Calculated properties

At the HISS level, Sc2SnSe2S2 (Cm) shows a volume of 25.0 Å³ per atom.
At the PBEsol level, Sr2GaSn (Amm2) shows a volume of 31.9 Å³ per atom.
At the r2SCAN level, Nb3IrPt2 (P4/mmm) shows a volume of 16.1 Å³ per atom.
At the vdW-DF-cx level, Mo2CoP (Amm2) shows a volume of 13.1 Å³ per atom.
At the PBEsol level, CaCo2SiSb (I4mm) (+1.2% biaxial strain in the (001) plane) shows a volume of 16.9 Å³ per atom.
At the rVV10 level, Pt2Si2S5O (Cm) shows a volume of 20.0 Å³ per atom.
According to r²SCAN+rVV10, AgLaZnIn2 (I4mm) has a volume of 23.2 Å³ per atom.
At the r²SCAN+SOC level, TiHfWC3 (Imm2) shows a volume of 10.9 Å³ per atom.
According to PBEsol, BaMg2N2 (P-3m1) (at 12 GPa) has a volume of 14.0 Å³ per atom.
At the TM level, Hf2TiNbN4 (P2/m) shows a volume of 10.8 Å³ per atom.
According to r2SCAN, YScZn2 (Fm-3m) has a volume of 20.6 Å³ per atom.
Measurements on unstrained TaCo2Ga (Fm-3m) find a volume of 12.99 Å³/atom (diffraction). At the PBEsol level, L21 TaCo2Ga (-2.4% biaxial strain in the (001) plane) shows a volume of 12.6 Å³ per atom.
According to PBEsol, Be3ZnSe4 (P-43m) (+1.5% biaxial strain in the (110) plane) has a volume of 18.6 Å³ per atom.
According to PBEsol, Cs2KInBr4 (P2/m) (at 4.5 GPa) has a volume of 33.1 Å³ per atom.
According to r²SCAN+D3(BJ)-ATM, Ca2Pt5AuAl4 (Cmmm) has a volume of 17.7 Å³ per atom.
According to HSE12, LaPtZn (P63/mmc) has a volume of 22.5 Å³ per atom.